Calculated properties

Formula & Symmetry & System & Method & Remark & Result & measured \\
\hline
zinc-blende ZnS & F-43m & - & DFT (r2SCAN) & - & formation energy -0.98 eV per atom & formation enthalpy -205.98 kJ/mol (sphalerite, 298.15 K) \\
CuBSeS & No. 9 & - & r²SCAN with the gap of HSE06, with independent particles & - & highest principal refractive index at 1550 nm 2.84 & - \\
CsCeSiSe4 & No. 19 & - & hybrid DFT (HSE06) & - & calculated band gap 3.14 eV & - \\
V5C2 & C2/c & (30-1) surface & DFT (r2SCAN) & - & work function 4.06 eV & - \\
MgZrO3 & No. 161 & - & DFT (r2SCAN) & - & lattice thermal conductivity along a at 300 K by the Boltzmann equation in r2SCAN 10.26 W/(m K); lattice thermal conductivity along b at 300 K by the Boltzmann equation in r2SCAN 10.26 W/(m K); lattice thermal conductivity along c at 300 K by the Boltzmann equation in r2SCAN 11.27 W/(m K); free path beyond which half of the heat is carried at 300 K by the Boltzmann equation in r2SCAN 50.8 nm; mean lattice thermal conductivity with one isotope of each element at 300 K by the Boltzmann equation in r2SCAN 10.74 W/(m K); share of the heat-carrying phonons' scattering that is by four-phonon collisions at 300 K by the Boltzmann equation in r2SCAN 3.4 % & - \\
Cu2GeTeS2 & No. 9 & - & r²SCAN+rVV10 & - & bulk modulus 73 GPa & - \\
Ba2Mg(BO3)2 & No. 166 & - & DFT (r2SCAN) & - & static dielectric constant 11.3 & - \\
BaSiO3 & C2/c & - & AMSET (on r²SCAN's bands) & - & mobility of electrons in the photodiode 20.9 cm²/(V s); mobility of holes in the photodiode 0.5 cm²/(V s) & - \\
Dy4PdGa12 & No. 229 & - & r²SCAN with the coupling to phonons & - & Sommerfeld coefficient γ in r2SCAN 10.79 mJ/(mol K²) & - \\
Ca2BiO4 & No. 55 & - & DFT (r2SCAN) & - & formation energy -2.33 eV per atom & - \\
MgB4 & Pnma & (001) surface & DFT-LDA & - & surface energy 2.72 J/m² & - \\
Nb3O & No. 167 & - & DFT (r2SCAN) & - & formation energy -0.97 eV per atom & - \\
hexagonal FeGe & - & - & r²SCAN+rVV10 & - & calculated band gap 0.00 eV & band gap 0 eV (hexagonal kagome (CoSn type), metallic, no gap) \\
cubic Na3SbSe4 & I-43m & - & r²SCAN+rVV10 & - & density 4.11 g/cm³; energy above competing phases -3 meV/atom; cohesive energy 3.00 eV/atom & - \\
In2Sb4S9 & P-3c1 & - & strained cells' stresses (r²SCAN+rVV10) & - & longitudinal modulus, as AMSET was given it 75 GPa & - \\
ErCu4Ge2 & P42/mnm & - & r²SCAN, harmonic & - & root-mean-square displacement of Ge along one axis at 298 K by r2SCAN 0.0814 Å & - \\
BaCaCoN2 & C2/m & (001) surface & DFT (r2SCAN) & - & work function 1.70 eV & - \\
(321)-oriented cubic TlI surface & - & - & DFT (r2SCAN) & - & ionization energy 5.74 eV & TlI (Cmcm): ionisation energy 5.6 eV (photoelectric emission) \\
Cr3GaN & No. 115 & - & DFT (r2SCAN) & - & formation energy -0.35 eV per atom & - \\
LaMn3Cr4O12 & Im-3 & - & DFT (r2SCAN) & - & highest vibration at Γ, without the longitudinal shift 653 cm⁻¹; share of the strongest infrared line in the strength of all 69 %; strength of the strongest infrared line 12381 km/mol per formula unit; strength per volume of all the infrared lines 88.63 km/mol per Å³; frequency of the strongest infrared line 531 cm⁻¹ & - \\
Mn3Fe3Ga2 & P-4m2 & - & DFT (r2SCAN) & - & volume 13.1 Å³ per atom & - \\
Al4GeS7 & Pmn21 & - & r²SCANh & - & magnetic moment 0.00 μB per atom & - \\
Zr2GeAs3 & P-4m2 & - & r²SCAN, for the best-conducting or the mean polarisation & above a zero of ε1 at 1.52 eV that is too damped to count & energy of the lowest plasmon for the best-conducting or the mean polarisation 18.52 eV & - \\
BaPbTeO6 & No. 149 & - & hybrid DFT (HSE06) & - & magnetic moment 0.00 μB per atom & - \\